At the PBEsol level, KLuO2 [P63/mmc, #194] shows a calculated energy band gap of 3.66 eV.
According to HSE03, HfMoGe4 [C2/m, #12] has a calculated energy band gap of 0.00 eV.
According to r2SCAN+D3(BJ), Cd5S3SeTe [Imm2, #44] has a calculated energy band gap of 0.93 eV.
According to PBEsol, RhAg3Zn4 [P4/mmm, #123] has a calculated energy band gap of 0.00 eV.
At the HSE06 level, ordered Mg0.75Zn0.25Se [R-3m, #166] shows a calculated energy band gap of 1.77 eV.
At the rev-vdW-DF2 level, In2Cu [C2/c, #15] shows a calculated energy band gap of 0.00 eV.
According to HSE06, Sr4SeS2Te [Pmmm, #47] (cell parameters taken from Ba4SeS2Te) (remark: doubtful: two programs disagree under PBEsol) has a calculated energy band gap of 3.16 eV.
At the HISS+SOC level, Cs2SCl4Br2 [I4/mmm, #139] shows a calculated energy band gap of 2.68 eV.
In experiments on unstrained BaMn2Sb2 (tetragonal ThCr2Si2-type, I4/mmm), the band gap is 0.41 eV (four-probe electrical resistivity). According to PBEsol, BaMn2Sb2 [I4/mmm, #139] ([100] axis strained uniaxially by +2%) (remark: not the ground state) has a calculated energy band gap of 0.00 eV.
At the HSE06 level, Zn3S2Te [P3m1] shows a calculated energy band gap of 1.26 eV.
According to r2SCAN+SOC, TiTa2Mo3 [P4/mmm, #123] has a calculated energy band gap of 0.00 eV.
According to PBEsol+U+D4, ZnInNO [Pmc21, #26] (remark: doubtful: the gap is so narrow that the bands may be crossed or inverted) has a calculated energy band gap of 0.11 eV.
According to GLLB-SC, MgScNO [P4/mmm, #123] (pressure: 10 GPa) has a calculated energy band gap of 2.42 eV.
According to HSE06, Pb3Sn2S4Se [R3m, #160] (biaxial ε∥ = +0.8%, (0001) plane) has a calculated energy band gap of 0.29 eV.
Measurements on unstrained BiSeBr (Pnma) find a band gap of 1.5 eV (experimental value quoted from Springer Materials). At the HSE06+D3 level, bismuth selenobromide [P21/m, #11] (cell parameters taken from BiTeBr) shows a calculated energy band gap of 1.94 eV.
At the HSE06 level, BaSrHf2O6 [R3, #146] (under +2.25% shear between [0001] and [11-20]) shows a calculated energy band gap of 6.08 eV.